Computed values

formula	space group	case	experimental value	functional	remark	result
H2Na2OTe	Pm, monoclinic	-1% uniaxial strain along [010]	-	DFT-PBEsol	-	energy relative to the unstrained cell 0.268 meV/atom; uniaxial stress, positive in tension -0.389 GPa
Li9Ge4	P63/mmc	-2.4% uniaxial strain along [0001]	-	DFT-PBE	-	mean transverse strain -0.082 %
CoNi6Pt	P4/mmm, tetragonal	-	-	PET-OMat-S (machine-learned potential)	-	bulk modulus 203 GPa
CuO6Sr2W	Fm-3m, cubic	-	-	DFT (LDA)	-	magnetic moment 0.10 μB per atom
CdCl2-type Cl2Ni	-	-1% biaxial strain in the (0001) plane	-	rev-vdW-DF2	-	magnetic moment 0.67 μB per atom
AlIn4P5	Imm2, orthorhombic	-	-	PET-OMat-S (machine-learned potential)	-	elastic Debye temperature 321.4 K
2H-AlP	-	+1% uniaxial strain along [1-100]	-	DFT-PBEsol	-	energy relative to the unstrained cell 0.778 meV/atom; uniaxial stress, positive in tension 1.198 GPa
vacancy-ordered double perovskite Cl6Cs2Ti	-	at 1.5 GPa	Cl6Cs2Ti (Fm-3m) at ambient pressure: volume 29.64 Å³/atom (diffraction)	DFT-PBE	-	volume 29.6 Å³ per atom
GaGeMn	P4/nmm, tetragonal	+1% biaxial strain in the (100) plane	-	DFT-PBE	-	volume 15.4 Å³ per atom
GeO6Si2	C2/c, monoclinic	-	-	DFT-PBE	-	mean distance from the Ge site to its 6 nearest neighbours 1.938 Å
S2Se2TaV	P3m1, trigonal	-	-	DFT (LDA)	doubtful: it includes the strain energy of another functional's geometry	formation energy -0.93 eV per atom
Cu3NbS2Se2	Cmm2, orthorhombic	+1% biaxial strain in the (001) plane	-	DFT (LDA)	-	computed smallest direct gap 1.849 eV